| Formula | Space group | Functional | Remark | Result | experiment |
|---|---|---|---|---|---|
| tetragonal Pd-Sn compound PdSn2 | #142 | rev-vdW-DF2 | - | cell length a 6.554 angstrom; cell length c 24.701 angstrom | a = 6.491, c = 24.353 Å (diffraction) |
| monoclinic titanium sulfide TiS3 | #11 | rev-vdW-DF2 | - | cell length a 4.973 angstrom; b lattice parameter 3.394 angstrom; cell length c 8.790 angstrom; β 97.21 deg | a = 4.968, b = 3.401, c = 8.81 Å (295 K, powder X-ray diffraction, on the paper's own axes) |
| orthorhombic cesium cadmium telluride Cs2Cd3Te4 | #72 | optB88-vdW | - | cell length a 6.780 angstrom; b lattice parameter 13.243 angstrom; cell length c 15.504 angstrom | a = 6.667, b = 13.01, c = 15.39 Å (diffraction, on the paper's own axes) |
| empressite (AgTe) | - | revPBE+D3 | - | cell length a 19.971 angstrom; b lattice parameter 8.782 angstrom; cell length c 4.334 angstrom | a = 20.1, b = 8.882, c = 4.614 Å (diffraction, on the paper's own axes) |
| monoclinic bismuth cadmium sulfide Bi2CdS4 | #12 | DFT-LDA | - | cell length a 12.829 angstrom; b lattice parameter 3.926 angstrom; cell length c 14.351 angstrom; β 116.52 deg | a = 13.12, b = 3.986, c = 14.623 Å (single crystal, 296.2 K, single-crystal X-ray diffraction, on the paper's own axes) |
| o-LiBH4 | - | HSEsol | - | cell length a 7.150 angstrom; b lattice parameter 4.305 angstrom; cell length c 6.484 angstrom | - |
| α-SnSe | #62 | RPBE | - | cell length a 12.352 angstrom; b lattice parameter 4.223 angstrom; cell length c 4.802 angstrom | a = 4.19, b = 4.46, c = 11.57 Å (orthorhombic layered, on the paper's own axes) |
| orpiment (As2S3) | - | B3LYP | it relaxed far from the starting structure | cell length a 4.977 angstrom; b lattice parameter 12.858 angstrom; cell length c 12.322 angstrom; β 113.81 deg | a = 4.22, b = 9.57, c = 11.46 Å (monoclinic layered orpiment, powder XRD, on the paper's own axes) |
| monoclinic Ag7PbP3S12 | #14 | HSE06 hybrid DFT | it relaxed far from the starting structure | cell length a 10.930 angstrom; b lattice parameter 10.155 angstrom; cell length c 21.604 angstrom; β 119.14 deg | - |
| CrB | Cmcm | HSE06 hybrid DFT | - | cell length a 2.901 angstrom; b lattice parameter 7.860 angstrom; cell length c 2.933 angstrom | a = 2.978, b = 7.87, c = 2.935 Å (on the paper's own axes) |
| orthorhombic NaSc(SeO3)2 | #62 | vdW-DF2 | - | cell length a 13.021 angstrom; b lattice parameter 5.637 angstrom; cell length c 8.367 angstrom | a = 12.807, b = 5.465, c = 8.141 Å (298 K, diffraction, on the paper's own axes) |
| MnSn2 | I4/mcm | DFT-LDA | - | cell length a 6.409 angstrom; cell length c 5.274 angstrom | a = 6.66 Å (tI12) |
| hexagonal Ba4Ge3S9Cl2 | #173 | DFT-LDA | - | cell length a 9.577 angstrom; cell length c 11.817 angstrom | a = 9.82, c = 12.054 Å (hexagonal) |
| cubic chromium carbide Cr23C6 | #225 | optB88-vdW | - | cell length a 10.534 angstrom | a = 10.638 Å (cubic) |
| orthorhombic KIn(TeO3)2 | #62 | r2SCANh | - | cell length a 13.368 angstrom; b lattice parameter 5.836 angstrom; cell length c 8.298 angstrom | a = 13.304, b = 5.834, c = 8.251 Å (298 K, diffraction, on the paper's own axes) |
| LiN3 | C2/m | B3LYP | - | cell length a 5.673 angstrom; b lattice parameter 3.378 angstrom; cell length c 4.984 angstrom; β 108.11 deg | a = 5.627, b = 3.319, c = 4.979 Å (on the paper's own axes) |